We ran SevenNet-l3i5 (machine-learned potential) on α-Ta$_2$C ([1-100], [0001] shear strain component = +3.38%) and found that its strain-induced change in total energy is 4.336 meV/atom and its shear stress component is 2.857 GPa.

When TiRu$_4$NiAl$_2$ (R-3m) is calculated with DFT (PBEsol), the density of electronic states g(E) within roughly 0.2 eV on either side of the Fermi level is 0.655 states/eV per atom.

When W$_4$SeTe$_7$ (Pm) (uniaxially strained by +2.4% along [100]) is calculated with r2SCAN+rVV10, the lattice parameter a is 6.231 Å, the length of lattice vector b is 3.499 Å, the lattice parameter c is 14.09 Å, the density ρ is 9.229 g cm⁻³, the mean nearest-neighbor separation is 2.683 Å and the shortest bond length from Te to its first coordination sphere is 2.719 Å.

We ran r2SCAN+D3(BJ) on C$_{12}$H$_{24}$MnN$_6$O$_2$S$_4$ (P2$_1$/c) and found that its shortest bond length from S to its first coordination sphere is 1.618 Å and its distance from S to its farthest first-shell neighbor is 1.633 Å.

When V$_5$Mo$_2$ (I4/mmm) is calculated with vdW-DF-C09, the density of electronic states g(E) within roughly 0.2 eV on either side of the Fermi level is 1.234 states/eV per atom.

We ran hybrid DFT (HSE06) on Ag$_5$F$_4$I (I4/m) and found that its computed minimum vertical band gap is 2.077 eV and its median energy of optical excitations is 6.830 eV.

We ran DFT (PBEsol) on Pd$_3$Si$_4$ (C2/m) and found that its V/N is 15.5 A^3/atom.

We ran MACE-MPA-0 (machine-learned potential) on CaCuTe$_2$ (P4/mmm) and found that its bulk modulus B$_0$ is 42 GPa.

We ran DFT (PBEsol) on CoNi$_7$ (P-6m2) and found that its V/N is 10.4 A^3/atom.

We ran DFT (r2SCAN) on CrAl (Fd-3m) ((110) in-plane biaxial strain of +1.5%) and found that its max. atomic spin moment m$_s$ is 2.954 μ_B, its orbital magnetic moment of the most magnetic element is -0.013 μ_B, its strain-induced change in total energy is 4.966 meV/atom and its average in-plane stress (σ$_{xx}$ + σ$_{yy}$)/2 (tensile > 0) is 3.719 GPa.

When alpha-TeVO$_4$ (P2$_1$/c) ((100) in-plane biaxial strain of +0.5%) is calculated with DFT (r2SCAN), the lattice parameter a is 5.075 Å, the length of lattice vector b is 4.955 Å, the lattice parameter c is 12.72 Å, the density ρ is 5.242 g cm⁻³, the mean nearest-neighbor separation is 1.844 Å and the shortest bond length from V to its first coordination sphere is 1.708 Å. As measured, TeVO4 (beta, monoclinic, P21/c) has a = 4.392, b = 13.515 Å (single crystal, 10 K, single-crystal neutron diffraction, on the paper's own axes).

We ran LAK on Na$_2$BrI (R-3m) (ordering with P2/m symmetry, 50% of pairs unlike) and found that its computed bandgap energy is 4.10 eV.

We ran DFT (r2SCAN) on In4Al3NAs6 (R3m) (+4.5% biaxial strain in the (0001) plane) and found that its V/N is 25.7 A^3/atom.

When Ti$_2$InAl (P4/mmm) is calculated with MACE-MPA-0 (machine-learned potential) (remark: without LO-TO splitting), the highest optical phonon frequency at Γ is 292 1/cm.

When SrCuSeF (P4/nmm) is calculated with DFT-LDA, the electron effective mass is 0.24 m_e.

When MgRu$_2$CoC (P4/mmm) is calculated with hybrid DFT (HSE06), the V/N is 12.0 A^3/atom.

When BiFeO3 (P4mm) (+1.2% uniaxial strain along [110]) is calculated with PBEsol+U, the max. atomic spin moment m$_s$ is 3.989 μ_B. Experiment gives BiFeO3 (R3c) an ordered moment of 3.9 μB (for Fe, give or take 0.2, including the spin that spreads onto neighbouring oxygen, at 5 K, by inelastic neutron scattering, on a single crystal).

When MnPtSi$_2$ (P2$_1$) (FM spin arrangement) is calculated with DFT (PBEsol), the lattice parameter a is 4.570 Å, the length of lattice vector b is 4.578 Å, the lattice parameter c is 4.953 Å, the density ρ is 9.813 g cm⁻³, the mean nearest-neighbor separation is 2.337 Å and the conventional unit cell angle β is 90.40 degrees.

When Ti$_4$CrMoNi$_2$ (P4/mmm) is calculated with DFT (r2SCAN) (remark: doubtful: the cells may be in different spin or electronic states, so their differences needn't come from the stated change), the second-order elastic constant C$_{33}$ is 286.8 GPa and the second-order elastic constant C$_{44}$ is 48.23 GPa.

When Ge$_2$Sn$_2$S$_3$Te (Cm) is calculated with hybrid DFT (HSE06), the computed minimum vertical band gap is 0.445 eV.

We ran PET-OMat-S (machine-learned potential) on Ti$_5$Ni$_4$Pt (P4/mmm) and found that its lowest zone-center optical phonon frequency (negative if imaginary) is 46.24 1/cm.

When SrTiPb$_2$O$_6$ (P4mm) is calculated with GW (G0W0 from PBE), the computed bandgap energy is 1.29 eV.

We ran DFT (PBEsol) on WNi2Si3 (Pmc21) (-1.5% biaxial strain in the (100) plane) and found that its V/N is 12.5 A^3/atom.

We ran PET-OMat-S (machine-learned potential) on YRuIn$_5$ (P4/mmm) and found that its bulk modulus B$_0$ is 72 GPa.

When Zr$_3$TiNb$_2$Ge$_4$ (Amm2) ([001], [010] shear strain component = +4.5%) is calculated with hybrid DFT (HSE06), the density of electronic states g(E) within roughly 0.2 eV on either side of the Fermi level is 0.361 states/eV per atom, the strain-induced change in total energy is 11.36 meV/atom and the shear stress component is 4.534 GPa.

We ran MACE-MPA-0 (machine-learned potential) on WPd2Pt (I4/mmm) and found that its second-order elastic constant C$_{44}$ is 143.1 GPa, its VRH Poisson's ratio is 0.319, its longitudinal sound velocity v$_l$ (polycrystalline) is 4.883 km s⁻¹, its transverse sound velocity v$_t$ of the polycrystalline aggregate is 2.517 km s⁻¹ and its Debye temperature (elastic) is 337.9 K.

When ZrNbC$_2$ (P-3m1) is calculated with MS1, the V/N is 12.1 A^3/atom.

We ran rigid-ion Morse (force field) on alpha-cristobalite SiO2 (P41212) and found that its V/N is 13.3 A^3/atom. Experiment gives it a volume of 14.27 Å³/atom (296 K, diffraction).

When In$_2$Ga$_5$PSb$_6$ (R3m) is calculated with DFT (r2SCAN), the V/N is 29.4 A^3/atom.

When Mg5Cd3 (Cmmm) is calculated with DFT-LDA (remark: doubtful: it includes the strain energy of another functional's geometry), the E$_f$ is -0.10 eV per atom.

When In$_4$AlP$_4$Sb (Imm2) ((001) in-plane biaxial strain of -3%) is calculated with DFT (r2SCAN), the computed minimum vertical band gap is 0.654 eV.

We ran rVV10 on VSn$_3$S$_7$Se (P3m1) and found that its lattice parameter a is 3.687 Å, its lattice parameter c is 23.13 Å, its density ρ is 4.333 g cm⁻³, its mean nearest-neighbor separation is 2.583 Å, its shortest bond length from Sn to its first coordination sphere is 2.607 Å and its distance from Sn to its farthest first-shell neighbor is 2.712 Å.